Simulation summary

formula	symmetry	system	method	remark	result	experiment
HYO$_2$	Pmn2$_1$, orthorhombic	-	PBEsol	-	static relative permittivity 13	-
TiZrSr$_2$O$_6$	Fm$\bar{3}$m, cubic	-	rigid-ion Morse (force field)	-	atomic volume 13 Å3/atom	-
calcium fluoride (CaF$_2$)	Pnma, orthorhombic	-	HSEsol	-	theoretical electronic band gap 9.9 eV	CaF2 (Fm-3m): band gap = 11.8 eV
Si$_2$CO$_6$	C222, orthorhombic	-	PBEsol+D3(BJ)	doubtful: it includes the strain energy of another functional's geometry	heat of formation -2.1 eV per atom	-
niobium tin carbide MAX phase	P6$_3$/mmc, hexagonal	-	PET-OMat-S (machine-learned potential)	-	isotropic shear modulus μ (Hill approximation) 84.05 GPa; E$_{Hill}$ 213.9 GPa; C11 260.3 GPa; C12 84.99 GPa; C13 118.8 GPa; C33 245.7 GPa	Young's modulus = 216 GPa
CuCoSbP	P3m1, trigonal	biaxially strained by +1% in the (11$\bar{2}$0) plane	r2SCAN	-	atomic volume 16 Å3/atom	-
lithium hexafluorophosphate (LiPF$_6$)	R$\bar{3}$, rhombohedral	-	PET-OMat-S (machine-learned potential)	-	atomic volume 12 Å3/atom	-
Pb$_5$Si$_3$	R3m, rhombohedral	-	PET-OMat-S (machine-learned potential)	-	atomic volume 34 Å3/atom	-
HfCdCu$_2$O$_4$	P4mm, tetragonal	-	r2SCAN+rVV10	-	DOS within ~0.2 eV of E$_F$ 0.176 states/eV per atom	-
Ag	Fm-3m	-	optB86b-vdW	-	ν$_{VRH}$ 0.363; isotropic aggregate V$_P$ 3.803 km/s; transverse elastic wave velocity in the polycrystal 1.763 km/s; θ$_D$ from elastic constants 229.5 K	Poisson's ratio = 0.38 (fcc), longitudinal speed of sound = 3.65 km/s (polycrystal, 295 K), transverse speed of sound = 1.59 km/s (293 K, isotropic solid), Debye temperature = 225 K (compiled low-temperature limit)
ZnSn$_2$Pb$_3$S$_6$	P4mm, tetragonal	-	LDA	doubtful: it includes the strain energy of another functional's geometry	heat of formation -0.6 eV per atom	-
WTaAs$_2$	Pmm2, orthorhombic	-3.6% biaxial strain parallel to (100), zero out-of-plane strain	r2SCAN	without LO-TO splitting	highest-frequency Γ mode without LO–TO splitting 304 cm^-1	-
HfVSe4	P-3m1	-	PBE+D3(BJ)	-	mass density 7.007 g/cm³; mean NN distance 2.581 Å; unit-cell edge length a 3.557 Å; unit cell dimension c 11.79 Å; ⟨d⟩ from the V site to its 6 NNs 2.523 Å	-
Ge2InSbTe5	P3m1	-0.8% uniaxial strain along [1-100]	rVV10	-	DOS within ~0.2 eV of E$_F$ 0.345 states/eV per atom; strain-induced change in total energy 0.293 meV atom⁻¹; uniaxial stress (tension positive) -0.342 GPa	-
ZrHfCo$_4$Si$_4$	Cmmm, orthorhombic	+3% biaxial strain parallel to (001), zero out-of-plane strain	PBEsol	-	DOS within ~0.2 eV of E$_F$ 0.572 states/eV per atom; strain-induced change in total energy 33.27 meV atom⁻¹; average in-plane stress (σ$_{xx}$ + σ$_{yy}$)/2 (tensile > 0) 12.75 GPa	-
BiRbF$_4$	R$\bar{3}$m, rhombohedral	-	r2SCAN	-	atomic volume 18 Å3/atom	-